Calculated properties

crystal  symmetry  method  V/N [Å³/atom]  observed
Heusler LiAg2Sn  #225  r2SCAN+rVV10  17.8  volume = 17.90 Å³/atom (293 K, diffraction)